Computed values

anatase (TiO₂), (001) biaxial strain, ε = -1.5%
functional: CHGNet 0.3.0 (machine-learned potential)
average volume per atom: 11.7 Å³/atom
measured: unstrained TiO2 (I41/amd): volume = 12.01 Å³/atom (diffraction)